compound & space group & case & functional & atomic volume [Å3/atom] & experimental value \\
\hline
Pd6Ge2Si & P-6 & -1.2% biaxial strain in the (0001) plane & PET-MAD-S 1.6 (machine-learned potential) & 14.8 & - \\
ordered GaP0.75As0.25 & No. 156 & - & GFN1-xTB (tight binding) & 22.9 & - \\
ordered Si0.5Ge0.5 & No. 119 & - & PBEsol+SOC & 16.6 & - \\
CdZn2O3 & No. 156 & - & PBE & 13.8 & - \\
La2PbSnO6 & No. 87 & - & MACE-MPA-0 (machine-learned potential) & 15.8 & - \\
hcp Cu & - & - & PBEsol & 11.4 & Cu (Fm-3m): volume = 11.83 Å³/atom (diffraction) \\
WN & No. 186 & - & PBE & 11.8 & WN (P-6m2): volume = 10.23 Å³/atom (diffraction) \\
YbCrMnBi2 & No. 156 & ε_biax = +1% in the (0001) plane & PBE & 27.0 & - \\
KHgSb & No. 194 & -1.5% [1-100] uniaxial strain & PBEsol & 33.6 & - \\
KC & No. 142 & - & PBEsol & 25.7 & volume = 26.00 Å³/atom (diffraction) \\
hexagonal WC & No. 187 & - & PBE & 10.5 & volume = 10.32 Å³/atom (diffraction) \\
Lu4CoSn8 & No. 25 & ε_biax = +1% in the (001) plane & MACE-MPA-0 (machine-learned potential) & 24.4 & - \\
Mg3Se2Te & No. 156 & ε_biax = -1.5% in the (0001) plane & PET-OMat-S (machine-learned potential) & 28.8 & - \\
HfZrW4 & F-43m & - & SevenNet-l3i5 (machine-learned potential) & 18.6 & - \\
W3MoO12 & P4mm & - & PET-MAD-S 1.6 (machine-learned potential) & 14.0 & - \\
tetragonal CsO2 & - & ε_biax = -2.4% in the (001) plane & PBEsol & 21.3 & unstrained CsO2 (I4/mmm): volume = 24.55 Å³/atom (diffraction) \\
YRu3Si2 & No. 191 & ε_biax = -1.5% in the (11-20) plane & MACE-MPA-0 (machine-learned potential) & 16.1 & - \\
Ta5NbN3 & Cm & +1% biaxial strain in the (001) plane & MACE-MPA-0 (machine-learned potential) & 13.7 & - \\
Ta2NbP3 & No. 189 & - & PBEsol & 15.5 & - \\
K4SbTaO6 & No. 143 & - & r²SCAN & 17.1 & - \\
FeNi4 & No. 12 & +0.8% [100] uniaxial strain & EAM (force field) & 10.7 & - \\
Au & No. 225 & - & PBE & 17.9 & volume = 16.96 Å³/atom (diffraction) \\
Ta3W4Ag & No. 6 & -0.5% [010] uniaxial strain & EAM (force field) & 16.9 & - \\
AgLiTcCl6 & No. 146 & - & optB88-vdW & 22.1 & - \\